Simulation summary

When InGaSb2O8 [P-1] is calculated with HSE06, the heat of formation is -1.57 eV/atom.
When LaTaPO [P4/nmm, No. 129] is calculated with MACE-MPA-0 (machine-learned potential), the heat of formation is -1.97 eV/atom.
We ran r2SCAN+D3(BJ) on KAuS$_{2}$ [P4/mbm, No. 127] (remark: doubtful: it includes the strain energy of another functional's geometry) and found that its heat of formation is -0.74 eV/atom.
We ran GAM on IrGaS [Pmn2$_{1}$, No. 31] and found that its heat of formation is -0.19 eV/atom.
When Cd$_{3}$ZnSeTe$_{3}$ [Cm, No. 8] is calculated with HSE06, the heat of formation is -0.63 eV/atom.
When NiC2N2S2 [P-1] is calculated with r2SCAN+rVV10, the heat of formation is 0.05 eV/atom. Measurements on NiC2N2S2 (C2/m) find a formation enthalpy of 22.8 kcal/mol, or 0.141 eV/atom (298 K).
We ran AM05 on LaYAuZn [F$\bar{4}$3m, No. 216] and found that its heat of formation is -0.44 eV/atom.
When Hf$_{3}$MoN$_{4}$ [Pmm2, No. 25] is calculated with r2SCAN, the heat of formation is -1.46 eV/atom.
We ran rev-vdW-DF2 on A15 triniobium tin and found that its heat of formation is -0.18 eV/atom. In the lab, NbSn0.3333 (alloy, Pm-3n) shows a formation enthalpy of -21.59 kJ/mol (298 K, Knudsen effusion mass spectrometry at high temperature).
When Hg$_{3}$Se$_{2}$Te [Imm2, No. 44] is calculated with PBEsol, the heat of formation is -0.18 eV/atom.
We ran LDA on Ba$_{3}$SiO [Imma, No. 74] (remark: doubtful: it includes the strain energy of another functional's geometry) and found that its heat of formation is -1.35 eV/atom.
When tungsten diarsenide (WAs$_{2}$) [P$\bar{6}$m2, No. 187] is calculated with LDA, the heat of formation is -0.04 eV/atom.